Calculated properties

the PrNiSn3 (131) surface in No. 65 (spin-unpolarized) was studied in r²SCAN, where its E_vac − EF equals 3.90 eV.
Within r²SCAN, CoMn4N4 in No. 87 is found to have a density of 6.54 g/cc, a cohesive energy of the solid of 4.53 eV per atom and a DOS at the Fermi level of 0.298 per eV per atom.
Tl2W3O12 in No. 60 was studied in r2SCAN+U, where its relative mass loss Δm/m0 for the first O2 release step equals 2.0 %.
MgTiN2 in No. 166 was studied in r2SCAN+rVV10, where its formation energy equals -1.63 eV per atom.
Within r²SCAN, La2AlRhO6 in No. 26 is found to have a volume per atom of 11.7 Å3/atom.
SrHo2Te4 in R-3m (element: Te) was studied in r2SCAN+rVV10, where its surface tellurium vacancy formation energy equals 3.89 eV.
ZnTe was studied in G0W0 from r2SCAN, where its one-shot GW band gap equals 2.65 eV. When it is measured, the band gap is 2.28 eV (298 K).
Within r2SCAN+rVV10, Cs36TlBr39 in No. 25 is found to have a volume per atom of 40.8 Å3/atom.
Cs2BeTi3O8 in No. 7 was studied in r²SCAN, where its formation energy equals -2.96 eV per atom.
Sr2GeVO6 in No. 139 was studied in r2SCANh, where its maximum on-site magnetic moment equals 0.77 Bohr magnetons, its magnetization equals 0.00 T and its energy change from FM to the most stable non-FM ordering equals -6 meV per magnetic atom.
Within r2SCAN+rVV10, against HSE06's band edges, In at the Sn position in Ag2Al2Sn3GeS8 in No. 4 is found to have a donor ionization energy of 1.53 eV and an acceptor CTL w.r.t. VBM of 1.05 eV.
YNi3 in No. 115 was studied in r²SCAN, where its maximum on-site magnetic moment equals 0.61 Bohr magnetons, its magnetization equals 0.13 T, its magnitude of the spin polarization at the Fermi level equals 43 % and its energy change from FM to the most stable non-FM ordering equals 49 meV per magnetic atom. When YNi3 (R-3m) is measured, the ordered moment is 0.065 μB (for Ni, neutron diffraction) and the saturation moment per atom is 0.03 μB (magnetic measurement).
Zr3GeO in Cmcm was studied in r²SCAN, where its calculated E_gap equals 0.00 eV.
CaCoSi2 in No. 166 was studied in r²SCAN, where its modulus of rigidity (G) equals 56 GPa and its modulus of elasticity in tension equals 140 GPa.
Within r2SCAN+rVV10, W23Sn3Bi3 in No. 129 is found to have a volume per atom of 18.9 Å3/atom.
Within r²SCAN, BaIr8Ga6Bi2 in No. 123 is found to have a Wulff-shape surface energy Σγ_hkl A_hkl/ΣA_hkl of 0.39 J/m², a proportion of the equilibrium particle surface occupied by the dominant facet type of 79 %, an ECS flatness of 7.5, a Wulff shape elongation of 1, a sphericity of the Wulff shape of 0.52 and a formation energy of a 5 nm nanoparticle of -0.302 eV per atom.
the L21 Co2FeSi (110) surface was studied in PET-MAD, on structures that it relaxed and DFT didn't (remark: on (110), next to Co and Fe), where its dissociation barrier of adsorbed CO (MLIP, on MLIP-relaxed structures) equals 1.87 eV and its energy of the CO dissociation transition state, optimised and evaluated with a machine-learned interatomic potential equals -0.48 eV.
Within r²SCAN, Ta6Au5C4 in No. 166 is found to have a bulk modulus of 215 GPa.
Zr4Ni7Si8 in No. 111 was studied in PBEsol, where its formation energy equals -0.86 eV per atom.
Within r2SCAN+rVV10, CsTi3Pb2Bi3 in No. 164 (remark: the magnetic order is undecided) is found to have a maximum on-site magnetic moment of 0.71 Bohr magnetons, a magnetization of 0.10 T, a magnitude of the spin polarization at the Fermi level of 37 % and an energy change from FM to the most stable non-FM ordering of 1 meV per magnetic atom.
Within r2SCAN+rVV10, Ta2Pd3Te5 in No. 62 is found to have a modulus of rigidity (G) of 23 GPa and a modulus of elasticity in tension of 58 GPa.
Within r²SCAN, the Nd11Ni4In9 (110) surface in No. 65 (spin-unpolarized) is found to have an E_vac − EF of 3.10 eV.
Within r2SCAN+rVV10, LiSnP in No. 186 is found to have an exfoliation energy per unit area of 37.8 meV Å⁻².
Within r2SCAN+rVV10, the Th4O7 (331) surface in No. 227 is found to have an E_surf of 1.37 J/m².